Calculations on Ga2Sc2AlN5 (R3m) with PBEsol yield a theoretical band gap of 0.70 eV.
Calculations on TaFePtPd (I-4m2) with PBEsol yield a longitudinal sound velocity vl (polycrystalline) of 4.902 km/s, a transverse elastic wave velocity in the polycrystal of 2.514 km/s and a Debye temperature derived from elastic moduli of 345.1 K.
With r²SCAN, we obtain for LaRh2Si2C (I4/mmm) an average volume per atom of 16.2 Å^3/atom.
With r²SCAN, we obtain for Ta2WTi (Fm-3m) (remark: without LO-TO splitting) a highest-frequency Γ mode without LO–TO splitting of 222 cm⁻¹.
Calculations on YAlSi2O7 (C2) with PBEsol yield a bulk elastic modulus of 158 GPa.
With HSE06, we obtain for MgPdF6 (Fm-3m) a theoretical lowest direct band-gap energy E_dir of 3.791 eV.
Experimentally, BS (R-3m) has an optical gap of 3.1 eV (rhombohedral (r-BS), powder, absorption onset at 400 nm, p-type, UV-vis absorption). With DD-r2SCANH, we obtain for r-BS (R-3m) a theoretical band gap of 3.19 eV.
Calculations on HfW2N3 (R32) with HSE03+SOC yield a theoretical band gap of 0.00 eV.
Calculations on BaTiN2 (P4/nmm) with PBEsol (remark: without LO-TO splitting) yield a highest-frequency Γ mode without LO–TO splitting of 787 cm⁻¹.
Calculations on CaAg2Te2 (P-3m1) with PBEsol (remark: without LO-TO splitting) yield a highest-frequency Γ mode without LO–TO splitting of 175 cm⁻¹.
Calculations on TaNb3Mo4 (Pmmm) with PET-OMat-S (machine-learned potential) yield a G_VRH of 56.47 GPa, a VRH Young's modulus of 155.7 GPa, a ν_VRH of 0.379, a longitudinal sound velocity vl (polycrystalline) of 5.288 km/s, a transverse elastic wave velocity in the polycrystal of 2.336 km/s and a Debye temperature derived from elastic moduli of 305.8 K.
With HSE06, we obtain for Y2SiS (R-3m) (remark: without LO-TO splitting) a highest-frequency Γ mode without LO–TO splitting of 333 cm⁻¹.
Experiment gives GaP0.40Sb0.60 (alloy, zinc blende, F-43m) a band gap of 1.04 eV (film, 300 K, spectroscopic ellipsometry). Calculations on Ga5P2Sb3 (I-4m2) with HSE06 yield a theoretical lowest direct band-gap energy E_dir of 0.836 eV.
Experimentally, NiTe (P63/mmc) has a volume of 18.15 Å³/atom (diffraction). Calculations on NiAs-type nickel monotelluride (P6_3/mmc) with PBEsol yield an average volume per atom of 17.7 Å^3/atom.
Calculations on BiTeF (P6_3mc) with PBEsol yield an εs of 32.0.
With PBEsol, we obtain for Cd3Zn4Se7 (R3m) an average volume per atom of 24.7 Å^3/atom.